Calculated properties

MACE-MPA-0 (machine-learned potential) run on zinc-blende GaAs (space group F-43m) finished: volume = 23.6 Å³/atom; vs experiment: volume 22.59 Å³/atom (diffraction)
DFT-PBEsol run on Ac3In (space group P63/mmc, #194) finished: density of states within about 0.4 eV of the Fermi energy = 1.127 states/eV per atom
DFT (r2SCAN) run on β-V2O5 (space group P21/m, #11), two-dimensional crystal, 2-layer-thick film finished: CBM depth below vacuum = 7.31 eV; vs experiment: V2O5 (Pmmn): electron affinity 6.46 eV
DFT-PBE run on Pd2GeSi (space group Pmn21, #31), (100) slab, 7.0 Å thick layer (remark: doubtful: it includes the strain energy of another functional's geometry) finished: surface energy per unit area = 1.33 J/m2
DFT (r2SCAN) run on ZrHfTiGeO8 (space group Pm, #6) finished: theoretical density = 3.911 g/cm^3, ⟨dNN⟩ = 1.858 Å, cell length a = 6.217 Å, lattice parameter b = 3.873 Å, length of lattice vector c = 9.138 Å, lattice angle β of the conventional cell = 90.14 °
DFT (LDA) run on In4Se3 (space group Pnnm, #58) finished: cell length a = 12.12 Å, lattice parameter b = 14.70 Å, length of lattice vector c = 4.093 Å, theoretical density = 6.343 g/cm^3, ⟨dNN⟩ = 2.692 Å, smallest interatomic separation = 2.621 Å; vs experiment: a = 15.297, b = 12.308, c = 4.081 Å (orthorhombic layered, X-ray diffraction, on the paper's own axes)
GLLB-SC run on WSeTe (space group P-3m1, #164), two-dimensional crystal, 3-layer-thick film finished: computed energy band gap = 1.18 eV
rev-vdW-DF2 run on TaNbCN (space group Pmm2, #25), neutral H interstitial (H_i), cell size N_atoms = 32 finished: density of states within about 0.4 eV of the Fermi energy = 0.455 states/eV per atom
DFT-PBE run on Pb6SeSTe4 (space group Cmmm) (remark: doubtful: the gap is so narrow that the bands may be inverted) finished: CBM effective mass = 0.16 m_0
DFT-PBE run on TiNbAl4 (space group Amm2, #38), (010) slab, 5.9 Å thick layer finished: surface energy per unit area = 1.91 J/m2
DFT (r2SCAN) run on PdNiSi2 (space group Pmn21, #31), (100) slab, 11.9 Å thick layer finished: density of states within about 0.2 eV of the Fermi energy = 0.368 states/eV per atom
revPBE run on Sc2InAl3N6 (space group Amm2, #38), neutral Sc vacancy (V_Sc) (site 1 of 2), cell size N_atoms = 24 (remark: doubtful: the moment doesn't fit the electron count, so bands are partly filled on this k-mesh) finished: M_tot per cell = 1.83 Bohr magnetons, maximum spin magnetic moment on a single atom = 0.211 Bohr magnetons
PET-MAD-S 1.6 (machine-learned potential) run on AgAlTe2 (space group P3m1, #156) finished: isotropic shear modulus μ (Hill approximation) = 9.19 GPa, isotropic Young's modulus in the Voigt–Reuss–Hill (VRH) scheme = 25.76 GPa, single-crystal elastic constant C11 = 59.54 GPa, single-crystal elastic constant C12 = 37.28 GPa, single-crystal elastic constant C13 = 30.31 GPa, single-crystal elastic constant C33 = 76.69 GPa
MACE-MPA-0 (machine-learned potential) run on scheelite-type ZrGeO4, neutral antisite Ge on the Zr sublattice (Ge_Zr), 24-atom cell, μi = μi(pure element) finished: formation energy E_f = 7.74 eV
r2SCAN+rVV10 run on Si5C3Ge2 (space group I-4m2, #119) finished: density of states within about 0.4 eV of the Fermi energy = 0.147 states/eV per atom
HSE06@PBE run on Sn2Pt2S7Se (space group Cm), sheet, 2 layers (remark: doubtful) finished: ionisation energy = 6.86 eV
PET-MAD-S 1.6+D3(BJ) (machine-learned potential) run on Ga5P2As2Sb (space group R3m, #160) finished: volume = 22.5 Å³/atom
MACE-MPA-0 (machine-learned potential) run on Ga4CO4 (space group Cmc21, #36) finished: θD from elastic constants = 404.4 K
DFT-PBE run on hexagonal WC (space group P-6m2), Cl substituting for C, 1 in 18 finished: density of states within about 0.4 eV of the Fermi energy = 0.137 states/eV per atom
DFT (r2SCAN) run on Fe2As (space group P4/nmm, #129), (100) slab, 8.9 Å thick layer finished: density of states within about 0.2 eV of the Fermi energy = 0.804 states/eV per atom, spin polarisation in the vicinity of the Fermi level = -28.52 %, maximum spin magnetic moment on a single atom = 2.790 Bohr magnetons
GLLB-SC run on Ti2Pt2GeSi (space group R3m, #160) finished: directionally averaged hole effective mass (harmonic mean) = 0.673 m_0
DFT-PBEsol run on CdCu3S4 (space group P3m1, #156), neutral S vacancy (V_S) (site 4 of 4), 32-atom cell, μi = μi(pure element) finished: formation energy E_f = 0.93 eV
DFT-PBEsol run on PbCd4S5 (space group C2/m), neutral S vacancy (next to 6 Cd), 30-atom cell, from the pure elements finished: formation energy E_f = 2.86 eV
PET-OMat-S (machine-learned potential) run on NiAl7 (space group P-6m2, #187) finished: bulk elastic modulus = 84 GPa